[PBEsol] CSi2 [I-4m2]: bulk modulus B0 = 156 GPa
[PBE] HfSi3C4 [P3m1]: average electron effective mass = 0.43 m_e
[PBEsol] Li5SbO5 [C2/m], +3% uniaxial strain along [001]: strain energy = 4.608 meV/atom, uniaxial stress σ (positive in tension) = 5.268 GPa
[optB88-vdW] tetragonal scheelite NaO4I, +1.5% biaxial strain in the (001) plane: average electron effective mass = 0.52 m_e
[PBEsol] TaNbC2 [P-3m1] (remark: doubtful: it includes the strain energy of another functional's geometry): formation enthalpy = -0.66 eV/atom
[optB88-vdW] Nb6AlBi [Pm-3] (remark: doubtful: it includes the strain energy of another functional's geometry): formation enthalpy = 0.03 eV/atom
[PBEsol] TiWCN [R3m]: DOS near EF (about ±0.2 eV) = 0.335 states/eV per atom, average band velocity magnitude at EF = 6.225 10⁵ m/s
[HSE06@PBE] InAlPSb [Pmm2], +2.25% uniaxial strain along [100], other dimensions held: calculated band-gap energy = 0.92 eV
[PBE] Pb2SSe [P2/m] (remark: doubtful: it includes the strain energy of another functional's geometry): formation enthalpy = -0.54 eV/atom
[PBEsol] HfGe2SiO8 [P2/m]: formation enthalpy = -2.43 eV/atom
[PBE+D3(BJ)] W3MoS8 [Imm2], -4.5% uniaxial strain along [100]: unit cell dimension a = 3.011 Å, lattice parameter b = 24.36 Å, c = 5.509 Å, theoretical density = 7.430 g/cc, mean nearest-neighbour (NN) spacing = 2.383 Å, min. W–1NN distance = 2.383 Å
[SevenNet-0 (machine-learned potential)] AuIn3 [P42/mnm]: formation enthalpy = -0.10 eV/atom
[PET-OMat-S (machine-learned potential)] InPd2BiSb2 [R3m] (remark: without LO-TO splitting): ω_max(Γ) = 134 cm^-1
[Stillinger-Weber (force field)] Cd5ZnS2Se4 [P3m1]: V/N = 25.8 A^3/atom
[PBEsol+D3(BJ)] BiSbS3 [Cm]: calculated band-gap energy = 0.51 eV
[SevenNet-l3i5 (machine-learned potential)] Hf3ZrTiN5 [Imm2], +1.5% biaxial strain in the (001) plane, other dimensions held: strain energy = 9.540 meV/atom, mean in-plane stress σ∥ (positive = tensile) = 8.658 GPa
[PET-OMat-S (machine-learned potential)] L12-ordered Fe3Pt: GH = 38.77 GPa, E_VRH = 106.0 GPa, elastic modulus C11 = 154.7 GPa, elastic modulus C12 = 122.5 GPa, elastic modulus C44 = 68.86 GPa, Poisson's ratio (Voigt–Reuss–Hill average) = 0.367
[PBEsol] MnFeNi6 [P4/mmm], -1.5% biaxial strain in the (110) plane: magnetic moment per atom = 1.18 μ_B/atom
[PBE+U] Mg2MnAs2O9 [I4cm]: formation enthalpy = -2.06 eV/atom
[PW91] Sc2InGaO6 [R3]: hole effective mass (harmonic mean over directions) = 1.814 m_e
[MACE-MPA-0 (machine-learned potential)] LaLiTi2O6 [P4/mmm]: elastic modulus C44 = 72.86 GPa
[PBE+D3(BJ)] In4GaBi5 [R3m], +1.5% biaxial strain in the (0001) plane (remark: doubtful): DOS near EF (about ±0.2 eV) = 0.117 states/eV per atom
[r²SCAN] W2S3Se, two-dimensional structure, +2% uniaxial strain along a shortest lattice vector (remark: doubtful): VBM depth below vacuum = 5.53 eV
[PBEsol] hematite (Fe2O3), spins ferromagnetic: DOS near EF (about ±0.4 eV) = 0.766 states/eV per atom, spin polarization near the Fermi level = -77.13 %, max. atomic spin moment ms = 0.939 Bohr magnetons [measured: Fe2O3 (α, R-3c): ordered moment 4.9 μB (for Fe, 4.2 K)]
[PBEsol] Li2MgPb [Fm-3m]: wavenumber of the lowest-lying optical phonon at the Brillouin zone centre (negative if imaginary) = 132.1 cm^-1
[r²SCAN] RuCo3Si4 [R3]: magnetic moment per atom = 0.14 μ_B/atom
[GFN1-xTB (tight binding)] PbSi3C2Ge2 [Cm]: DOS near EF (about ±0.2 eV) = 0.164 states/eV per atom
[HSE06@PBE] InGaSSe, two-dimensional structure: calculated band-gap energy = 2.36 eV
[PET-OMAD-S+D3(BJ) (machine-learned potential)] K2Sn2AsSb [P3m1]: V/N = 31.2 A^3/atom
[r²SCAN] CdCl2, sheet: VBM depth below vacuum = 8.37 eV
[PBEsol] GaAl4Sb5 [R3m]: bulk modulus B0 = 53 GPa
[PBE] cubic PbTiO3: Poisson's ratio (Voigt–Reuss–Hill average) = 0.276, longitudinal wave speed cL in a polycrystal = 6.043 km s⁻¹, speed of sound (shear waves, polycrystal) = 3.361 km s⁻¹, elastic-constant Debye temperature TD = 480.3 K [measured: PbTiO3 (tetragonal perovskite, P4mm): Poisson's ratio 0.2; PbTiO3 (P4mm): Debye temperature 337 K (polycrystal, calorimetric, specific heat)]